| Compound | Symmetry | Case | experiment | Functional | Remark | Result |
|---|---|---|---|---|---|---|
| CdHg2ZnTe4 | I-4 | In substituting for Cd, 1 in 4 | - | PET-OMAD-S (machine-learned potential) | - | energy of substitution 0.2 eV |
| rutile germanium dioxide(001) surface | P4₂/mnm | 4.3 Å film | - | PBE | - | ionization potential 6.7 eV |
| SnGe2O6 | C2/c | Bi substituting for Sn, 1 in 4 | - | PBE+D3(BJ) | - | total spin magnetic moment of the cell 0.993 Bohr magnetons; largest on-site spin moment 0.171 Bohr magnetons |
| GdCo4Ni | Cmmm | - | - | PBEsol | - | formation energy -0.1 eV atom⁻¹ |
| 2H-AuAlO₂ | P6₃/mmc | substitutional Zn on the Al site (Zn_Al), 1 in 8 | - | PBE | - | energy of substitution 4.5 eV |
| rhombohedral In₄NP₂As(11-20) surface | R3m | 6.1 Å film | - | PBE | - | ionization potential 5.0 eV |
| orthorhombic TiNbB₂(010) surface | Amm2 | 8.2 Å film | - | LDA | doubtful: it includes the strain energy of another functional's geometry | surface energy σ 4.1 J/m^2 |
| Hf₂ZrS₃Se₃ | - | neutral vacant S site (Vac_S) (next to 1 Hf and 2 Zr) in a sheet, 27-atom cell | - | PBEsol | - | electron work function 5.0 eV |
| NiPd | - | (110) slab, about 8 Å thick ({100} on the underlying cubic axes), with Co for the outermost Ni | - | PBEsol | - | mean density of states in a window of roughly ±0.2 eV centred on E_F 1.623 states/eV per atom; spin polarization P close to the Fermi level -78.38 %; largest on-site spin moment 2.106 Bohr magnetons |
| monoclinic SnPt₂S₂Se₄ | C2 | ultrathin sheet, 1 layer | - | LDA | - | calculated direct gap E_g,dir 1.698 eV |
| HfSiO4 | Cmmm | (010) surface, 13.0 Å film | - | r2SCAN+D3(BJ)-ATM | - | EA 5.3 eV |
| L12 PtAu₃ | - | substitutional Zn on the Pt site (Zn_Pt), 1 in 8 | - | PBEsol | doubtful | energy of substitution -1.0 eV |
| trigonal CdHgTe₂(11-20) surface | P3m1 | 4.6 Å film | - | HSEsol | - | ionization potential 5.9 eV |
| rhombohedral GeSi₅N₈ | R-3m | neutral vacant Si site (Vac_Si) (4-fold site), 28-atom cell | - | GFN1-xTB (tight binding) | - | calculated largest gap near E_F 2.090 eV; calculated HOMO-LUMO gap 0.000 eV |
| InGaPAs | R3m | (11-20) surface, 8.1 Å film | - | PBEsol | - | calculated direct gap E_g,dir 1.278 eV |
| famatinite-type Cu₃SbSe₄ | - | - | - | PBEsol | - | mean density of states in a window of roughly ±0.4 eV centred on E_F 0.393 states/eV per atom |
| CsI3 | Pnma | - | band gap = 1.79 eV (single crystal) | HSE06@PBE | - | calculated largest gap near E_F 2.675 eV; calculated HOMO-LUMO gap 2.675 eV |
| MgHg₂ | - | (001) slab, about 14 Å thick (on the ordered crystal's own axes), with Ag for the outermost Hg | - | PBEsol | - | electron work function 4.1 eV |
| rhombohedral NiClBr | R3m | - | - | r2SCAN | doubtful: it includes the strain energy of another functional's geometry | formation energy -0.9 eV atom⁻¹ |
| rhombohedral MgZnTe₂(11-20) surface | R3m | 8.8 Å film | - | PBEsol+D3 | doubtful: it includes the strain energy of another functional's geometry | surface energy σ 0.5 J/m^2 |
| trigonal S (sulfur) | P3₂21 | As at a substitutional site (As_S), 1 in 27 | - | PBE | - | total spin magnetic moment of the cell 1 Bohr magnetons; largest on-site spin moment 0.278 Bohr magnetons |
| NiPdGe2 | Pmn21 | - | - | PBE | - | bulk modulus K 122 GPa |
| monoclinic KY₂AgO₄(010) surface | C2/m | 5.1 Å film | - | PBEsol | - | EA 2.0 eV |
| tetragonal Mn₂As (dimanganese arsenide) | P4/nmm | (100)-oriented surface, 3.6 Å film | - | PBEsol | - | magnetization M 2.1 Bohr magnetons per atom |
| trigonal In₂AlPSb₂ | P3m1 | - | - | PBEsol | - | mean density of states in a window of roughly ±0.2 eV centred on E_F 0.062 states/eV per atom; modulus of rigidity (Hill average) 23.07 GPa; aggregate Young's modulus Y (VRH) 60.11 GPa; c11 81.54 GPa; c12 35.45 GPa; c13 30.84 GPa |
| LaTaO4 | P2/c | - | - | BLYP | - | formation energy -3.6 eV atom⁻¹ |
| ZrPtS2Se2 | Pm | sheet, 1 layer | - | MACE-MPA-0+D3(BJ) (machine-learned potential) | - | energy of cleavage 0.6 J/m^2 |
| Li2InFeO4 | F222 | Co substituting for Fe, 1 in 4 | - | PBE | - | calculated largest gap near E_F 0.333 eV; calculated HOMO-LUMO gap 0.333 eV |
| tetragonal Hf₂ZrCN₂ | I4/mmm | neutral vacant C site (Vac_C), 30-atom cell, from the pure elements | - | SevenNet-0 (machine-learned potential) | - | energy of formation 1.6 eV |
| rock-salt KCl | Fm-3m | (110) surface, 11.3 Å film | KCl (Fm-3m): surface energy = 0.11 J/m² (298 K) | PET-MAD-S 1.6+D3(BJ) (machine-learned potential) | - | surface energy σ 0.4 J/m^2 |
| KCo2In9 | P6/mmm | Fe substituting for Co, 1 in 4 | - | PBEsol | doubtful | energy of substitution 0.6 eV |
| CoFe | Cmmm | (100) surface, 5.6 Å film | - | PBEsol | - | mean nearest-neighbour distance 2.335 Å; film thickness (nucleus to nucleus) 4.134 Å; minimum interatomic distance 2.324 Å |